Formula, Symmetry, System, Theory, Remark, Result, observed
trigonal Co1 Fe2, #164, +2.4% biaxial (0001) strain at constant perpendicular cell length, WC, -, electronic density of states near the Fermi level (within about 0.2 eV) 0.651 states/eV per atom; average electron speed at the Fermi level 4.133 10⁵ m/s; spin polarization near EF -42.70 %; maximum atom-resolved spin moment 2.555 Bohr magnetons; MCA energy (positive for easy-axis anisotropy) 0.048 meV/atom; uniaxial magnetocrystalline anisotropy constant Ku (positive for easy axis) 0.668 MJ/m³, -
Cu3Au-type PtNi3, -, ε_biax = -1% in the (111) plane, WC, -, electronic density of states near the Fermi level (within about 0.2 eV) 1.603 states/eV per atom; average electron speed at the Fermi level 2.567 10⁵ m/s; spin polarization near EF -58.87 %; maximum atom-resolved spin moment 0.691 Bohr magnetons; MCA energy (positive for easy-axis anisotropy) -0.042 meV/atom; uniaxial magnetocrystalline anisotropy constant Ku (positive for easy axis) -0.579 MJ/m³, -
orthorhombic Cu1 V2, #69, ε_biax = +1.6% in the (001) plane, optB88-vdW, -, electronic density of states near the Fermi level (within about 0.2 eV) 0.874 states/eV per atom; average electron speed at the Fermi level 3.299 10⁵ m/s, -
orthorhombic Co1 Ir1 Rh1 V1, #47, -, PBEsol, -, electronic density of states near the Fermi level (within about 0.2 eV) 0.615 states/eV per atom; average electron speed at the Fermi level 4.121 10⁵ m/s; Hill-averaged shear modulus GH 187.6 GPa; E_VRH 466.8 GPa; Voigt-Reuss-Hill Poisson ratio ν_VRH 0.244; longitudinal sound velocity vl (polycrystalline) 6.419 km s⁻¹, -
hexagonal FeGe, P6/mmm, -, PBEsol+SOC, -, electronic density of states near the Fermi level (within about 0.2 eV) 0.808 states/eV per atom; maximum atom-resolved spin moment 1.344 Bohr magnetons; maximum magnitude of the site-projected orbital moment 0.044 Bohr magnetons, "ordered moment 1.6 μB (single crystal, for Fe, 4.2 K, single-crystal neutron diffraction)"
hexagonal Te1 Ti2, #194, -, r2SCAN, -, electronic density of states near the Fermi level (within about 0.2 eV) 0.714 states/eV per atom; Hill-averaged shear modulus GH 57.53 GPa; E_VRH 144.4 GPa; elastic constant C11 143.4 GPa; elastic constant C12 54.57 GPa; elastic constant C13 73.77 GPa, -
cubic Al1 Te1, #225, cell parameters taken from InTe, BEEF-vdW, -, electronic density of states near the Fermi level (within about 0.2 eV) 0.610 states/eV per atom; average electron speed at the Fermi level 7.427 10⁵ m/s, -
Lu4BiSbS4, P4/mmm, -, PBEsol, doubtful, electronic density of states near the Fermi level (within about 0.2 eV) 0.522 states/eV per atom, -
CuAl8, I4/mmm, +1% biaxial strain in the (001) plane, mTASK, -, electronic density of states near the Fermi level (within about 0.2 eV) 0.278 states/eV per atom, -
tetragonal Co1 F4 Rb2, #139, "ε_[110] = -2%, uniaxial", PBEsol, -, electronic density of states near the Fermi level (within about 0.2 eV) 0.729 states/eV per atom; spin polarization near EF -99.99 %; maximum atom-resolved spin moment 2.671 Bohr magnetons; total energy per atom referenced to zero strain 1.591 meV/atom; stress along the uniaxial loading direction (positive for tension) -1.434 GPa, -
tetragonal Ni1 Pt3, #123, -, OFR2, not the ground state, electronic density of states near the Fermi level (within about 0.2 eV) 1.209 states/eV per atom; average electron speed at the Fermi level 3.673 10⁵ m/s; spin polarization near EF -13.36 %; maximum atom-resolved spin moment 0.891 Bohr magnetons, -
Ca2IrNi3P4, P-4m2, -, HSE06, -, electronic density of states near the Fermi level (within about 0.2 eV) 0.426 states/eV per atom, -